According to r2SCAN+rVV10 with HSE06 band edges, Mg vacancy in MgCd3Se4 [P-43m] has a double acceptor level (-2/-1) above E_v of 1.21 eV and a double acceptor level (-2/-1) below E_c of 0.83 eV.
According to DFT (r2SCAN), a neutral Gd vacancy in Gd6MoO12 [R-3] (Gd-rich) has an unrelaxed formation energy E_f of 14.79 eV and a ΔM_net of 6 Bohr magnetons.
At the DFT (r2SCAN) level, a neutral Tm vacancy in TmCoGa5 [P4/mmm] (Tm-rich) shows an energy of formation of 2.85 eV.
According to DD-RSH-CAM, an interstitial hydrogen atom in Ba2 Hf3 O8 [C2/m] has a transition level (-1/+1) above E_v of 5.05 eV and a transition level (-1/+1) below E_c of 2.21 eV.
According to r2SCAN with HSE06 band edges, a missing aluminum atom in Al3 In1 N4 [Cm] (Wyckoff position 2a (0.75, 0, 0.09)) (remark: further charges may be stable) has a number of unpaired electrons per defect of charge +3 of 0.00, a number of unpaired electrons per defect of charge +2 of 1, a number of unpaired electrons per defect of charge 0 of 3, a number of unpaired electrons per defect of charge -1 of 2, a number of unpaired electrons per defect of charge -2 of 1 and a number of unpaired electrons per defect of charge -3 of 0.00.
At the DFT (r2SCAN) level, a neutral missing hafnium atom in Ba2 Hf7 O16 [R-3] (18f (0.0, 0.37, 0.88), under hafnium-rich growth conditions) shows an energy of formation of 15.14 eV.
At the DFT (r2SCAN) level, a (100)-oriented trirutile Al₂TeO₆ surface (top layer 3 O, then Al₂Te) shows a γ_surf of 1.72 J/m².
According to hybrid DFT (HSE06), chlorine replacing oxygen neighboring chlorine replacing oxygen in Cu2 O1 [Pn-3m] has an E_b (isolated defects minus complex) for p-type limit, E_F = E_v of -0.11 eV, an E_b (isolated defects minus complex) for E_F = E_v + E_g/2 of 0.80 eV and an E_b (isolated defects minus complex) for neutral pair from neutral constituents of 1.56 eV.
At the CCSD(T) embedded in RPA+ level, Pᵢ diffusion in 4H-SiC (q = -1) (remark: this method missed its lab check) shows an energy barrier for diffusion within the (0 0 1) plane of 1.30 eV.
At the hybrid DFT (HSE06) level, titanium replacing hafnium neighboring an oxygen interstitial in Hf1 O2 [Pca2₁] (remark: the host may rearrange around Ti_Hf(+2); the host may rearrange around O_i(+2)) shows an E_b (isolated defects minus complex) for Fermi level at the host's own trapped hole's level of 0.25 eV.
At the DFT (r2SCAN) level, B1 In2 O12 P3 [P6₃/m] shows a cell volume per atom of 12.6 A^3/atom. Experiment gives it a volume of 12.42 Å³/atom (293 K, diffraction).
At the r2SCAN+rVV10 level, a (10-1)-oriented Ca2 Ga1 Ge1 P1 surface [P2₁/m] (top layer Ge, then Ca) shows a mean tensile surface stress (τ_11 + τ_22)/2 of -1.2 N/m.
At the r2SCAN+rVV10 level, a (010)-oriented Se1 Si2 surface [Cmcm] (top layer Se, then Si) shows a work function φ of 4.75 eV.
At the r2SCAN with HSE06 band edges level, a missing oxygen atom in Na2 O9 P2 U1 [Pna2₁] (Wyckoff position 4a (0.22, 0.53, 0.25)) (remark: further charges may be stable) shows a double donor level (+1/+2) above E_v of 1.10 eV, a double donor level (+1/+2) below E_c of 3.21 eV, a donor level (0/+1) above E_v of 2.94 eV and a donor level (0/+1) below E_c of 1.36 eV.
At the r2SCAN with HSE06 band edges level, carbon replacing oxygen in Ba1 N8 O1 Si6 [Imm2] shows a double acceptor level (-2/-1) above E_v of 3.59 eV and a double acceptor level (-2/-1) below E_c of 2.04 eV.
According to hybrid DFT (HSE06), a (101)-oriented anti-Ruddlesden-Popper Sr₄P₂O surface [I4/mmm] (top layer Sr, then P, from the bulk band edges) has an EA of 0.87 eV.